Calculated properties

When Pb2VO4 in I4/mmm is calculated with DFT-HSE06, the calculated band gap is 0.00 eV.
In experiments on Cu2CdGeS4 (Pmn21), the band gap is 2.04 eV (powder, external quantum efficiency edge). When wurtzite-stannite copper cadmium germanium sulfide in Pmn21 is calculated with CAM-B3LYP, the calculated band gap is 4.57 eV.
We ran DFT-HSE06 on Pu2SOF2 in P-4m2 (remark: doubtful) and found that its calculated band gap is 2.58 eV.
We ran DFT-HSE06 on ZnAl2HfN4 in I-42m and found that its calculated band gap is 3.75 eV.
We ran PBEsol+SOC on Ni3Pb in Pm-3m (fixed Pd3Pb cell) and found that its calculated band gap is 0.00 eV.
Experiment gives unstrained SrTiO3 (Pm-3m) a band gap of 3.2 eV (powder, photoelectrochemical photocurrent spectrum). We ran evGW@r²SCAN on cubic perovskite strontium titanate (+2.4% biaxial strain parallel to (111)) and found that its calculated band gap is 4.03 eV.
We ran DFT-HSE06 on Mg5NiIn in P4/mmm (+0.75% biaxial strain parallel to (001)) and found that its calculated band gap is 0.00 eV.
When Ga4GeO4 in Cmc21 is calculated with DFT-r2SCAN, the calculated band gap is 2.16 eV.
We ran HSE06@PBE on Ag6BiPS6 in R3 and found that its calculated band gap is 1.87 eV.
We ran SCAN+rVV10 on Pt7Al in Fm-3m (ε_[111] = +1%, uniaxial) and found that its calculated band gap is 0.00 eV.
When Y4SnSbS2 in P2/m is calculated with vdW-DF3-opt2, the calculated band gap is 0.00 eV.
When InGa5B2P8 in R3m (+0.8% uniaxial strain along [0001]) is calculated with DFT-HSE06, the calculated band gap is 0.82 eV.
When MoPtSe2Te2 in P-3m1 is calculated with DFT-HSE06, the calculated band gap is 0.00 eV.
We ran LAK on ordered Cs2MgSn0.5Si0.5 in Amm2 and found that its calculated band gap is 0.53 eV.
We ran DFT-HSE06 on Cu4Al2InBS8 in C2 (+1% biaxial strain parallel to (001)) and found that its calculated band gap is 2.63 eV.
We ran DFT-PBEsol on ordered Sc2MnFeSi1.5Ge0.5 in Pm (+1.5% biaxial strain parallel to (010)) and found that its calculated band gap is 0.00 eV.